{"formula": "intermetallic TaMoCo5Rh", "sg": "#123", "xc": "DFT (r2SCAN)", "ρ [g/cc]": 11.72, "average nearest-neighbour interatomic distance [Å]": 2.515, "unit cell dimension a [Å]": 3.644, "lattice parameter c [Å]": 7.198, "average Rh-site bond length (12 nearest neighbors) [Å]": 2.612}
{"formula": "intermetallic TaRuFeAl", "sg": "#216", "xc": "optB88-vdW", "average volume per atom [Å³/atom]": 13.9}
{"formula": "In4NAsBi2", "sg": "#156", "xc": "DFT (r2SCAN)", "ρ [g/cc]": 6.807, "average nearest-neighbour interatomic distance [Å]": 2.549, "unit cell dimension a [Å]": 4.297, "lattice parameter c [Å]": 14.74, "average Bi-site bond length (4 nearest neighbors) [Å]": 2.866}
{"formula": "intermetallic MnFe4Ni3", "sg": "#25", "xc": "DFT-PBEsol", "remark": "doubtful", "DOS near EF (about ±0.2 eV) [states/eV per atom]": 1.067, "spin polarization P close to the Fermi level [%]": -8.26, "largest local spin magnetic moment μ_spin [Bohr magnetons]": 2.585}
{"formula": "C8H32N4O16P4", "sg": "#82", "case": "2 GPa", "xc": "r²SCAN+D3(BJ)", "average volume per atom [Å³/atom]": 7.9}
{"formula": "Mg2V2O7", "sg": "P-1", "case": "+0.5% uniaxial strain along [010]", "xc": "HISS", "remark": "doubtful: the cell isn't fully relaxed", "average volume per atom [Å³/atom]": 12.0, "experiment": "unstrained Mg2V2O7 (P-1): volume = 12.13 Å³/atom (diffraction)"}
{"formula": "Sc4SbTe4", "sg": "#12", "case": "+2% strain applied along the [001] axis", "xc": "r²SCAN+SOC", "DOS near EF (about ±0.2 eV) [states/eV per atom]": 0.331}
{"formula": "intermetallic MnFe6Pt", "sg": "#25", "case": "in the MnFe6Ni lattice", "xc": "BEEF-vdW", "DOS near EF (about ±0.2 eV) [states/eV per atom]": 0.898, "spin polarization P close to the Fermi level [%]": 15.99, "largest local spin magnetic moment μ_spin [Bohr magnetons]": 2.744}